First-principles data

compound, symmetry, case, experiment, functional, remark, result
tetragonal tin(IV) oxide, I-4, -, "SnO2 (rutile, P42/mnm): highest zone-centre phonon = 779.2 cm⁻¹ (powder, Raman)", r²SCAN, without LO-TO splitting, top optical phonon 847 cm-1
alpha-AuO2F6, -, at 2 GPa, -, HSE06+D3(BJ), -, net moment 0.11 μB/atom
rhombohedral CoPtF6, R-3, -, -, GGA-PBEsol, -, lowest optical phonon at the zone centre (negative if imaginary) 133.8 cm⁻¹
trigonal Pd9InSn2, P-3m1, -, -, r²SCAN, -, density 11.33 g/cm³; mean distance to the nearest neighbour 2.820 Å; lattice constant a 5.654 Å; lattice constant c 6.936 Å; mean distance from Sn to its 12 nearest neighbours 2.827 Å; mean distance from In to its 12 nearest neighbours 2.832 Å
Ti2Pt2Ni2InAl, P-4m2, -, -, r²SCAN, -, lattice constant a 4.243 Å; lattice constant c 6.515 Å; density 10.55 g/cm³; mean distance to the nearest neighbour 2.623 Å; shortest distance from Pt to its first shell of neighbours 2.594 Å; longest distance from Pt to its first shell of neighbours 3.001 Å
cubic Ba2CrSbO6, Fm-3m, -, -, r²SCAN, -, elastic Debye temperature 560.1 K
Zn2Ga2O5, R3m, +1.5% biaxial strain in the (10-10) plane, -, MACE-MPA-0 (machine-learned potential), -, "energy relative to the unstrained cell 3.041 meV/atom; mean in-plane stress, positive in tension 2.822 GPa"
Sr4AsBiO, I4mm, -, -, MACE-MPA-0+D3(BJ) (machine-learned potential), -, shear modulus (Hill average) 26.03 GPa; Young's modulus (Hill average) 65.12 GPa; elastic constant C11 80.93 GPa; elastic constant C12 31.11 GPa; elastic constant C13 21.94 GPa; elastic constant C33 80.82 GPa